With r2SCAN+U, we obtain for Cs₄Ni₃O₅(O₂) in C2/m a mean atomic volume of 23 A^3/atom.
Calculations on Sr₆Sn₂NF in Fm-3m with r2SCAN+rVV10 yield a mean atomic volume of 28 A^3/atom.
Calculations on LiYMgWN₄ in Pc with DFT (PBEsol) yield a mean atomic volume of 13 A^3/atom.
Calculations on LaCuAs₂ in P4/nmm with DFT (r2SCAN) yield a mean atomic volume of 21 A^3/atom.
Calculations on AgScS2 in Fd-3m with r2SCAN+rVV10 yield a mean atomic volume of 19 A^3/atom.
Calculations on Mg₂ZnV₂O₈ in P2₁ with hybrid DFT (HSE06) yield a mean atomic volume of 14 A^3/atom.
With r2SCAN+rVV10, we obtain for Pb4Bi3 in P63/m a mean atomic volume of 31 A^3/atom.
Calculations on Te₂Se in C2 with r2SCAN+D3 yield a mean atomic volume of 31 A^3/atom.
With DFT (r2SCAN), we obtain for VS2 in I4/m a mean atomic volume of 20 A^3/atom.
In experiments on LiTaO3 (R3c), the volume is 10.57 Å³/atom (293 K, diffraction). With DFT (r2SCAN), we obtain for LiTaO3 in P21/c a mean atomic volume of 11 A^3/atom.
Calculations on CuBS2 in Pmc21 with DFT (r2SCAN) yield a mean atomic volume of 14 A^3/atom.
With r2SCAN+U, we obtain for CoAlO₃ in R-3 a mean atomic volume of 9 A^3/atom.
Calculations on PbAs in P63/mmc with DFT-LDA yield a mean atomic volume of 25 A^3/atom.
Calculations on Mg₃BN in P-3m1 with DFT (PBEsol) yield a mean atomic volume of 14 A^3/atom.
Calculations on HgCdI4 in P-1 with DFT (r2SCAN) yield a mean atomic volume of 40 A^3/atom.
Calculations on MgZrAlB6 in Pbam with DFT (r2SCAN) yield a mean atomic volume of 9 A^3/atom.
Experimentally, BaMnFeF7 (P21/c) has a volume of 13.90 Å³/atom (diffraction). Calculations on BaMnFeF₇ in P2₁/c with r2SCAN+U yield a mean atomic volume of 14 A^3/atom.
With HSE06+D3, we obtain for BiCdO₂Br in Pnma a mean atomic volume of 19 A^3/atom.
Calculations on TmGaAs in Cmcm (spin-restricted) with DFT (r2SCAN) yield a mean atomic volume of 22 A^3/atom.
Calculations on PtTiO₄ in I4₁md with r2SCAN+U yield a mean atomic volume of 11 A^3/atom.
With r2SCAN+rVV10, we obtain for BaIn2Bi in Cmcm a mean atomic volume of 34 A^3/atom.
With DFT (r2SCAN), we obtain for Mg15Ti2O14NF4 in P2/m a mean atomic volume of 10 A^3/atom.
In the lab, MgVO3 (Cmmm) shows a volume of 13.88 Å³/atom (diffraction). With r2SCAN+U, we obtain for MgVO₃ in P-1 a mean atomic volume of 10 A^3/atom.
With r2SCAN+rVV10, we obtain for Be₅SiAs₂Se₄ in P-4m2 a mean atomic volume of 18 A^3/atom.